DFT results

| formula | symmetry | case | measured | theory | bulk modulus [GPa] |
|---|---|---|---|---|---|
| hexagonal InScSe3 | P6_3/mmc | - | - | PW91 | 55 |
| InB3N4 | P-43m | - | - | GFN1-xTB (tight binding) | 249 |
| rhombohedral CdHgSTe | R3m | - | - | MACE-MPA-0 (machine-learned potential) | 38 |
| orthorhombic PbSnSSe | Pmm2 | - | - | LDA | 52 |
| cubic Pd3Pt | Pm-3m | at the lattice parameters of Fe3Pt | - | EAM (force field) | 532 |
| CsLiTa2O6 | Fm-3m | - | - | MACE-MPA-0+D3(BJ) (machine-learned potential) | 184 |
| LiI | Fm-3m | - | bulk modulus 19.2 GPa (rocksalt, 298 K, room-temperature data) | MACE-MPA-0 (machine-learned potential) | 19 |
| hexagonal YN | P6_3/mmc | starting from the P63/mmc structure | - | r2SCAN+rVV10 | 140 |
| zinc-blende HfC | - | - | HfC (Fm-3m): bulk modulus 241 GPa (298 K) | PBE | 159 |
| orthorhombic Ti4WCN4 | Imm2 | - | - | SevenNet-0 (machine-learned potential) | 278 |
| trigonal CoMg5O6 | P3m1 | - | - | rigid-ion Morse (force field) | 117 |
| NbP | Fm-3m | - | NbP (I41md): bulk modulus 207 GPa (synchrotron XRD in a diamond anvil cell) | PBEsol | 186 |